Calculated properties

Crystal & Symmetry & Case & Theory & Remark & Result & expt. \\
\hline
Sn₃Se₄Te₂ & No. 156 & at 3 GPa & r2SCAN+D3(BJ)-ATM+SOC & - & electronic density of states near the Fermi level (within about 0.2 eV) 0.171 states/eV per atom & - \\
PdCo₃Ni₂ & No. 187 & -1.5% biaxial strain in the (11-20) plane & LDA (VWN) & - & net spin moment 1.13 μB/atom & - \\
Al₂Cd₄PNO₄ & No. 8 & - & DFT (LDA) & doubtful: it includes the strain energy of another functional's geometry & formation energy per atom -1.34 eV atom⁻¹ & - \\
PbFe₃Si₂ & No. 187 & - & DFT-HSE06 & - & V/N 16.6 Å³/atom & - \\
Y4S3O4 & Amm2 & - & SCAN+rVV10 & - & calculated direct band gap 2.442 eV & - \\
NiLaO₄ & No. 2 & - & DFT-r2SCAN & - & V/N 12.8 Å³/atom & - \\
B4PBiSb2 & R3m & - & DFT (LDA) & - & formation energy per atom 0.43 eV atom⁻¹ & - \\
AgNO3 & R3c & - & MS0 & - & V/N 13.4 Å³/atom & AgNO3 (Pbca): volume 12.97 Å³/atom (diffraction) \\
AlHf₂N & No. 166 & - & SevenNet-0 (machine-learned potential) & - & formation energy per atom -1.13 eV atom⁻¹ & - \\
CuNb₂CS₂ & No. 156 & at 7.5 GPa & DFT-r2SCAN & without LO-TO splitting & ω_max(Γ) 650 cm-1 & - \\
pyrite-type GeN₂ & - & +0.5% biaxial strain in the (001) plane & DFT-PBEsol & - & lowest optical phonon frequency at Γ (imaginary shown as negative) 214.6 cm-1; mean electronic dielectric constant ε_∞ 7.524; static refractive index n(0) averaged over directions 2.743 & - \\
Rh3Zn2Sb & P-3m1 & - & OFR2 & - & V/N 14.4 Å³/atom & - \\